Calculated properties

Crystal & Symmetry & System & Theory & Result & observed \\
\hline
HfNiGe & F-43m & - & DFT (PBEsol) & crystal density 10.64 g/cc; mean distance to the closest neighbouring atom 2.504 angstrom; cell parameter a 5.783 angstrom; mean Ge-site bond distance (CN = 4) 2.504 angstrom & - \\
TiAl3-type InPd₃ & I4/mmm & - & DFT (PBEsol) & crystal density 11.51 g/cc; mean distance to the closest neighbouring atom 2.772 angstrom; cell parameter a 4.091 angstrom; lattice parameter c 7.483 angstrom; mean In-site bond distance (CN = 12) 2.812 angstrom & a = 4.1, c = 7.476 Å \\
Nb₂TaRu₃ & P4/mmm & - & DFT (PBEsol) & crystal density 11.95 g/cc; mean distance to the closest neighbouring atom 2.698 angstrom; cell parameter a 3.029 angstrom; lattice parameter c 10.15 angstrom; mean Nb-site bond distance (CN = 8) 2.762 angstrom & - \\
LiGaGe & F-43m & - & DFT (PBEsol) & crystal density 4.737 g/cc; mean distance to the closest neighbouring atom 2.571 angstrom; cell parameter a 5.938 angstrom; mean Ga-site bond distance (CN = 4) 2.571 angstrom & LiGaGe (hexagonal, P63mc): density = 4.84 g/cm³ (from lattice constants) \\
Be₂Ge & Fm-3m & - & DFT (PBEsol) & crystal density 3.979 g/cc; mean distance to the closest neighbouring atom 2.307 angstrom; cell parameter a 5.329 angstrom; mean Ge-site bond distance (CN = 8) 2.307 angstrom & - \\
rock-salt SnAs & Fm-3m & -1% uniaxial strain along [001] & DFT (PBEsol) & crystal density 6.954 g/cc; mean distance to the closest neighbouring atom 2.827 angstrom; minimum first-shell coordination distance d_min of Sn 2.827 angstrom; maximum distance from Sn to its first-shell neighbors 2.859 angstrom; average Poisson strain 0.120 % & - \\
Al₃P₂Sb & P3m1 & - & DFT (PBEsol) & crystal density 3.164 g/cc; mean distance to the closest neighbouring atom 2.414 angstrom; cell parameter a 4.022 angstrom; lattice parameter c 9.917 angstrom; mean Sb-site bond distance (CN = 4) 2.590 angstrom & - \\
Mg₄H₅F₃ & Imm2 & - & DFT (PBEsol) & crystal density 2.112 g/cc; mean distance to the closest neighbouring atom 1.949 angstrom; cell parameter a 6.058 angstrom; b 6.340 angstrom; lattice parameter c 6.521 angstrom; mean interatomic distance between fluorine and its 3 nearest neighbouring atoms 1.990 angstrom & - \\
Au & - & (110) biaxial strain, ε = -1.5% & DFT (PBEsol) & crystal density 19.27 g/cc; mean distance to the closest neighbouring atom 2.843 angstrom; minimum first-shell coordination distance d_min of Au 2.843 angstrom; maximum distance from Au to its first-shell neighbors 2.970 angstrom; strain perpendicular to the (110) plane 2.897 % & unstrained Au (Fm-3m): density = 19.3 g/cm³ (pure) \\
RbYS2 & R-3m & - & DFT (PBEsol) & crystal density 3.747 g/cc; mean distance to the closest neighbouring atom 2.877 angstrom; cell parameter a 4.018 angstrom; lattice parameter c 22.68 angstrom; mean Rb-site bond distance (CN = 6) 3.278 angstrom & a = 4.044, c = 22.827 Å (302 K, diffraction) \\
SnPb₃Te₄ & Pm-3m & - & DFT (PBEsol) & crystal density 7.905 g/cc; mean distance to the closest neighbouring atom 3.202 angstrom; cell parameter a 6.405 angstrom; mean interatomic distance between lead and its 6 nearest neighbouring atoms 3.202 angstrom; mean interatomic distance between tin and its 6 nearest neighbouring atoms 3.202 angstrom & - \\
MgAu₂ & Fd-3m & - & DFT (PBEsol) & crystal density 12.25 g/cc; mean distance to the closest neighbouring atom 2.873 angstrom; cell parameter a 7.684 angstrom; mean Au-site bond distance (CN = 6) 2.717 angstrom & - \\
ZnSe & - & uniaxial strain ∥ [001]: -2.4% & DFT (PBEsol) & crystal density 5.404 g/cc; mean distance to the closest neighbouring atom 2.434 angstrom; minimum first-shell coordination distance d_min of Zn 2.434 angstrom; maximum distance from Zn to its first-shell neighbors 2.434 angstrom; average Poisson strain 0.919 % & unstrained ZnSe (F-43m): density = 5.27 g/cm³ (Irtran 4) \\
SiC & Imm2 & - & DFT (PBEsol) & crystal density 2.956 g/cc; mean distance to the closest neighbouring atom 1.741 angstrom; cell parameter a 3.067 angstrom; b 5.645 angstrom; lattice parameter c 5.203 angstrom; mean C-site bond distance (CN = 4) 1.830 angstrom & SiC (α, P63mc): density = 3190 kg/m³, or 3.19 g/cm³ (ceramic) \\
B3N2P & I-4m2 & - & DFT (PBEsol) & crystal density 3.330 g/cc; mean distance to the closest neighbouring atom 1.669 angstrom; cell parameter a 2.772 angstrom; lattice parameter c 11.86 angstrom; mean P-site bond distance (CN = 4) 1.866 angstrom & - \\
gamma-TiAl & P4/mmm & 1 + 1 superlattice & DFT (PBEsol) & crystal density 3.940 g/cc; mean distance to the closest neighbouring atom 2.798 angstrom; cell parameter a 2.798 angstrom; lattice parameter c 4.030 angstrom; mean interatomic distance between aluminum and its 12 nearest neighbouring atoms 2.815 angstrom; mean interatomic distance between titanium and its 12 nearest neighbouring atoms 2.815 angstrom & TiAl (tetragonal P4/mmm): a = 2.831, c = 4.067 Å (phase in multiphase Ta-doped Ti-Al alloy, XRD Rietveld refinement); TiAl (γ, P4/mmm): density = 3.83 g/cm³ \\